Crystal  Space group  Case  Method  Remark  Result  lab value
zircon-type hafnium orthosilicate  -  under uniaxial strain of +1% in the [001] direction  B3PW91  -  computed VBM–CBM gap 7.44 eV  unstrained HfSiO4 (amorphous): band gap = 6.0 eV
Zr2PdAl3  R-3m  -  HISS  without LO-TO splitting  highest Γ-point phonon frequency 457 cm^-1  -
BaLa2Se3  P-3m1  +3.6% shear deformation between [11-20] and [0001]  HSE06 hybrid DFT  -  average DOS within approximately ±0.2 eV of the Fermi level 0.313 states/eV per atom; strain-induced change in total energy 5.811 meV/atom; τ 1.703 GPa  -
Mg2LaAs2  P-3m1  -  DFT (PBEsol)  -  bulk modulus 66 GPa  -
LaIrIn2  Cmcm  -  DFT-LDA  -  average DOS within approximately ±0.4 eV of the Fermi level 0.524 states/eV per atom  -
In3PAs2  Cmc21  -  DFT (PBEsol)  -  bulk modulus 58 GPa  -
Ta2AuAl  P4/mmm  -  DFT-LDA  -  average volume per atom 16.1 Å3/atom  -
AgNi2Ga  P4/mmm  -  HSE06 hybrid DFT  -  computed VBM–CBM gap 0.00 eV  -
CaHe2TiF6  Fm-3m  -  HSE06 hybrid DFT  -  computed lowest direct band-gap energy E_dir 7.056 eV  -
CuAl2-type iron digermanide  -  -  HSE06 hybrid DFT  -  computed VBM–CBM gap 0.00 eV  band gap = 0 eV (metallic, no gap)
CoNi3  I4/mmm  -  GAM  -  min. optical phonon freq. at Γ (imag. as negative) 218.5 cm^-1  -
Ti2W  Cmcm  -  DFT (PBEsol)  -  average volume per atom 16.0 Å3/atom  -
InSn  P4/mmm  under uniaxial strain of +2% in the [100] direction  HSE06 hybrid DFT  doubtful: the k-mesh, or the interpolation on it, may be too coarse; without LO-TO splitting  highest Γ-point phonon frequency 78 cm^-1  -
TiCoNiAl  F-43m  -  OFR2  -  average DOS within approximately ±0.2 eV of the Fermi level 0.681 states/eV per atom; Fermi-surface average of vF 2.569 10⁵ m/s; spin polarisation of the electronic states near the Fermi level -5.74 %; maximum atom-resolved spin moment 1.078 Bohr magnetons  -
MgPbSe2  Pmn21  -  PET-OMAD-S (machine-learned potential)  without LO-TO splitting  highest Γ-point phonon frequency 289 cm^-1  -
CsTlCu2Cl4  I222  -  HSE06 hybrid DFT  -  computed VBM–CBM gap 4.31 eV  -
ZrS2Br2  C2/m  -  r2SCAN+D3(BJ)  -  formation enthalpy -1.54 eV per atom  -
D019 Fe3Ga  P6_3/mmc  under biaxial strain of +0.8% in the (10-10) plane  PBEsol+DMFT  -  computed VBM–CBM gap 0.00 eV  -
MgHg2ZnTe4  P-4m2  -  r2SCAN meta-GGA  -  min. optical phonon freq. at Γ (imag. as negative) 23.05 cm^-1  -
CaAuHg3  I4mm  -  r2SCAN+D3(BJ)-ATM  -  average DOS within approximately ±0.2 eV of the Fermi level 0.424 states/eV per atom  -
cotunnite-type zirconium oxide  -  -  r2SCAN meta-GGA  -  average volume per atom 10.1 Å3/atom  ZrO2 (P21/c): volume = 11.72 Å³/atom (diffraction)
K2LiGaF6  Fm-3m  -  r2SCAN meta-GGA  -  Tr(κL)/3 at 300 K 2.491 W/m·K; average κL at 300 K (isotopically pure) 2.496 W/m·K  -
RbNaCdSnS4  I-4  -  DFT (PBEsol)  -  Debye temperature from elastic constants 200.8 K  -
B2 PdAl  -  under biaxial strain of +2.4% in the (001) plane  HSE06 hybrid DFT  doubtful: the k-mesh, or the interpolation on it, may be too coarse  average volume per atom 14.5 Å3/atom  -
CaB2GeO6  R-3  -  HSE06+BSE  -  binding energy Eb of the lowest-energy direct exciton 0.987 eV; E_opt (first bright exciton) 6.023 eV; refractive index at λ = 589 nm from the Bethe–Salpeter equation 1.860  -
Ru2NiPdP2  P-4m2  -  PBEsol+DMFT  -  largest long-lived d-shell local moment in the paramagnetic state 0.103 Bohr magnetons; max. d-shell μ_inst 1.474 Bohr magnetons; quasiparticle mass enhancement 1.175  -
HfMoGe  Pnma  under biaxial strain of +1.5% in the (100) plane  r2SCAN meta-GGA  without LO-TO splitting  highest Γ-point phonon frequency 295 cm^-1  -
AlPSe4  I-4  -  DFT (PBEsol)  without LO-TO splitting  highest Γ-point phonon frequency 423 cm^-1  -
BSi2Sb  I-42d  on the lattice of BSi2As  vdW-DF2  -  average DOS within approximately ±0.2 eV of the Fermi level 0.040 states/eV per atom  -
Sc6Al2NO  Fm-3m  -  TM  -  average volume per atom 16.9 Å3/atom  -
cinnabar-type mercury oxide  -  uniaxial [0001] strain of +2.4%, laterally clamped  HSE06+D3  doubtful: two programs disagree under rVV10  computed lowest direct band-gap energy E_dir 2.876 eV  -
Gd2Co2SiGe5  Amm2  -  DFT (PBEsol)  -  average volume per atom 16.9 Å3/atom  -